GaGeTe (R-3m), sheet, 1 layer | PBE+D3(BJ) | IP: 5.01 eV
(11-20)-oriented MgZn3O4 surface (R3m), 4.8-Å-thick slab | PBE+D3(BJ) | IP: 5.70 eV
(010)-oriented GaAlS3 surface (Cc), 6.4-Å-thick slab | r²SCAN | IP: 6.24 eV
PbSn2Se3 (P-3m1), (11-20) surface, 8.5 Å film | GGA-PBEsol | IP: 4.50 eV
PbF4 (lead tetrafluoride) (I4/mmm), free-standing 2D crystal, 2-layer slab | PBE+D3(BJ) | IP: 10.59 eV
(100)-oriented Al5P3As2 surface (Imm2), 7.9-Å-thick slab | PBE+D3(BJ) | IP: 5.48 eV
(11-20)-oriented GaAl3P3As surface (R3m), 9.7-Å-thick slab | r2SCAN+rVV10 | IP: 5.77 eV
(11-20)-oriented CaAl2Ge2 surface (P-3m1), 4.2-Å-thick slab | revPBE+D3(BJ) | IP: 4.28 eV
InTe (indium monotelluride) (R3m), free-standing 2D crystal, 3-layer slab | GGA-PBE (remark: doubtful) | IP: 4.79 eV
(11-20)-oriented ScGaAlN3 surface (P3m1), 4.6-Å-thick slab | GGA-PBE | IP: 4.08 eV
(11-20)-oriented ferroelectric lithium niobate surface (R3c), 10.3-Å-thick slab | PBE0@PBE | IP: 8.52 eV
(11-20)-oriented Ga5P2As3 surface (R3m), 7.9-Å-thick slab | r²SCAN | IP: 5.36 eV
(11-20)-oriented CdZnTe2 surface (R3m), 8.9-Å-thick slab | HSE06@PBE | IP: 5.69 eV
Sb2Te3 (antimony telluride) (R-3m), free-standing 2D crystal, 3-layer slab | DFT-LDA | IP: 4.85 eV
(110)-oriented thortveitite-type indium disilicate surface, 5.2-Å-thick slab | HSE06@PBE | IP: 8.62 eV
rock-salt PbSe (Fm-3m), (110) surface, 4.4 Å film | rSCAN | IP: 5.06 eV
GaPO4 (gallium phosphate) (I-4), (100) surface, 10.0-Å-thick slab | GGA-PBE | IP: 8.42 eV
(100)-oriented Sc4O3Se2S surface (C2), 8.8-Å-thick slab | DFT-LDA (remark: doubtful: the cells may differ in a second way, such as a distortion that only some of them made, so their differences needn't come from the stated change) | IP: 5.98 eV
(010)-oriented Ge2SSe surface (Cm), 5.8-Å-thick slab | GGA-PBEsol | IP: 4.74 eV [experiment: Ge2SSe (alloy, Pnma): ionisation energy 5.6 eV (XPS)]
(0001)-oriented corundum-type gallium oxide surface, 11.2-Å-thick slab | r2SCAN+D3(BJ) | IP: 7.01 eV
(11-20)-oriented Ga2NP surface (R3m), 5.3-Å-thick slab | PBE+D3(BJ) | IP: 5.20 eV
MoS2, sheet | r²SCAN | IP: 6.12 eV
(010)-oriented HfPt2Se5Te surface (Cm), 3.8-Å-thick slab | r²SCAN | IP: 5.62 eV
(010)-oriented K2PtS2 surface (Immm), 10.3-Å-thick slab | HSE06@PBE | IP: 4.79 eV
Sc3Sb3SeS2Te6, free-standing 2D crystal | HSE (remark: doubtful) | IP: 4.32 eV
TaIrTe4 (tantalum iridium telluride), niobium-on-tantalum substitution (NbTa) in a sheet, doped with 25% niobium | r²SCAN | IP: 4.58 eV
ZrTiO4 (zirconium titanate) (Pmma), (100) surface, 9.7-Å-thick slab | DFT-LDA | IP: 6.76 eV
α-quartz SiO2 (P3221), (0001) surface, 14.7 Å film | r²SCAN | IP: 8.76 eV [experiment: SiO2 (amorphous): ionisation energy 9.4 eV]
(100)-oriented LaSH surface (P4/nmm), 12.2-Å-thick slab | r²SCAN | IP: 4.01 eV
2H-CuInO2 (P63/mmc), (11-20) surface, 8.4 Å film | DFT-LDA | IP: 5.06 eV
Mg4ZnO5, (100) film, about 9 Å thick ({211} on the underlying cubic axes) | HSE | IP: 5.25 eV
β-GaS (P63/mmc), sheet, 4 layers | optB88-vdW | IP: 5.84 eV [experiment: GaS (P63/mmc): ionisation energy 6.5 eV]